Crystal & observed & Theory & Volume [Å³ per atom] \\
\hline
inverse perovskite PbCa$_3$O & volume 22.77 Å³/atom (diffraction) & GGA-PBEsol & 22 \\
γ-CuTi & volume 14.22 Å³/atom (diffraction) & GGA-PBEsol & 14 \\